With rev-vdW-DF2, we obtain for Sn6TeS8 in Cm a formation energy of -0.47 eV per atom.
With DFT (PBEsol), we obtain for orthorhombic HfTiNiSi$_{3}$ in Amm2, No. 38 a formation energy of -0.57 eV per atom.
With r2SCAN+rVV10, we obtain for tetragonal RhIn$_{4}$ in P4/mmm, No. 123 (remark: doubtful: it includes the strain energy of another functional's geometry) a formation energy of -0.23 eV per atom.
Calculations on monoclinic Ge$_{2}$SnF$_{8}$ in C2/m, No. 12 with r2SCAN+rVV10 yield a formation energy of -2.44 eV per atom.
With DFT (PBEsol), we obtain for Nb4B7C in P-6m2 a formation energy of -0.53 eV per atom.
With DFT (PBEsol), we obtain for Ta5Ti2C7 in R-3m a formation energy of -0.77 eV per atom.
Calculations on orthorhombic NiCu$_{3}$Ru$_{5}$ in Imm2, No. 44 with WC (remark: doubtful: it includes the strain energy of another functional's geometry) yield a formation energy of 0.20 eV per atom.
Calculations on orthorhombic RuWO$_{5}$ in Amm2, No. 38 with DFT (r2SCAN) yield a formation energy of -1.69 eV per atom.
Calculations on monoclinic Pd$_{3}$TeSe$_{3}$ in Cm, No. 8 with SevenNet-0 (machine-learned potential) yield a formation energy of -0.34 eV per atom.
With vdW-DF-C09, we obtain for Cs2CaZn2Se2S2 in C2/m a formation energy of -1.47 eV per atom.
With DFT (r2SCAN), we obtain for orthorhombic La$_{4}$H$_{3}$FCl$_{8}$ in Imm2, No. 44 (remark: doubtful: it includes the strain energy of another functional's geometry) a formation energy of -2.42 eV per atom.
Calculations on tetragonal Ba$_{4}$Li$_{3}$AgCu$_{4}$As$_{8}$ in I-42m, No. 121 with DFT (r2SCAN) yield a formation energy of -0.77 eV per atom.
Calculations on Sr4Pd6Zn2Al7Ga in I-42m with hybrid DFT (HSE06) yield a formation energy of -0.68 eV per atom.
With PET-OMAD-S (machine-learned potential), we obtain for tetragonal MgHfPt$_{2}$Sb$_{2}$ in I-42d, No. 122 a formation energy of -0.84 eV per atom.
Calculations on monoclinic KNa$_{2}$Ga$_{3}$Te$_{6}$ in C2/m, No. 12 with WC yield a formation energy of -0.49 eV per atom.
Calculations on orthorhombic PtAu in Cmmm, No. 65 with DFT-LDA yield a formation energy of 0.06 eV per atom.
Calculations on orthorhombic Fe$_{3}$B$_{4}$ in Immm, No. 71 with hybrid DFT (HSE06) (remark: doubtful: it includes the strain energy of another functional's geometry) yield a formation energy of 0.02 eV per atom.
With BEEF-vdW, we obtain for orthorhombic MgZrCo in Cmcm, No. 63 (remark: doubtful: it includes the strain energy of another functional's geometry) a formation energy of -0.19 eV per atom.
Calculations on monoclinic Sr$_{4}$SiGeF$_{16}$ in C2/m, No. 12 with PBEsol+D3 (remark: doubtful: it includes the strain energy of another functional's geometry) yield a formation energy of -3.59 eV per atom.
Experiment gives CaSiO3 (P-1) a formation enthalpy of -1635 kJ/mol (298 K, Kubaschewski's thermochemical tables). Calculations on breyite (CaSiO$_{3}$) in P-1, No. 2 with DFT (r2SCAN) yield a formation energy of -3.26 eV per atom.
Calculations on rhombohedral Ni$_{6}$ZnGa$_{8}$ in R-3, No. 148 with r2SCAN+rVV10 (remark: doubtful: it includes the strain energy of another functional's geometry) yield a formation energy of -0.41 eV per atom.
Calculations on trigonal Hf$_{4}$CN$_{3}$ in P-3m1, No. 164 with DFT (PBEsol) yield a formation energy of -1.59 eV per atom.
Calculations on MgAl2GeN4 in I-42m with DFT (PBEsol) yield a formation energy of -1.04 eV per atom.
With optB88-vdW, we obtain for hexagonal perovskite Ba$_{5}$Ta$_{4}$O$_{15}$ (remark: doubtful: it includes the strain energy of another functional's geometry) a formation energy of -3.38 eV per atom.
With PBEsol+D3, we obtain for trigonal CaMgTeSO$_{8}$ in P3m1, No. 156 a formation energy of -1.85 eV per atom.
Calculations on tetragonal AgCuAl$_{2}$Te$_{4}$ in I-42m, No. 121 with DFT (PBEsol) yield a formation energy of -0.28 eV per atom.
With PBEsol+D3(BJ), we obtain for Mg2Cd3Hg3Se2Te6 in P1 (remark: doubtful: it includes the strain energy of another functional's geometry) a formation energy of -0.26 eV per atom.
Calculations on tetragonal Ti$_{8}$CuNi$_{2}$Pt in I4/mmm, No. 139 with PET-OMat-S (machine-learned potential) yield a formation energy of -0.36 eV per atom.
With PBEsol+D3, we obtain for CsZnCdBO3Cl2 in R3 a formation energy of -1.87 eV per atom.
Calculations on LaNi2Ga in P63/mmc with PET-OMat-S (machine-learned potential) yield a formation energy of -0.52 eV per atom.
With DFT (r2SCAN), we obtain for Zn2InAl2 in I4/mmm a formation energy of 0.07 eV per atom.
Calculations on cubic Mg$_{4}$Bi$_{3}$ in I-43d, No. 220 with PET-OMat-S (machine-learned potential) yield a formation energy of -0.14 eV per atom.